First-principles data

hexagonal BaHgZn4 in P6/mmm, no spin / DFT (r2SCAN) / average volume per atom 22 A^3/atom
tetragonal AcBaH4 in P4/mmm / DFT (r2SCAN) / average volume per atom 19 A^3/atom
hexagonal SSeW in P-6m2 / HSE06+D3 / average volume per atom 18 A^3/atom
cubic Be3Mg in Pm-3m / DFT-PBEsol / average volume per atom 11 A^3/atom
cubic BeLiNi2 in Fm-3m / DFT-PBEsol / average volume per atom 9 A^3/atom
hexagonal BiO19Ta7 in P-6c2 / hybrid DFT (HSE06) / average volume per atom 12 A^3/atom [experiment: volume 12.43 Å³/atom (diffraction)]
trigonal Mg5Pd5Sb in P3m1 / r²SCAN+rVV10 / average volume per atom 17 A^3/atom
monoclinic CuRuSe4 in P2_1/c / DFT (r2SCAN) / average volume per atom 19 A^3/atom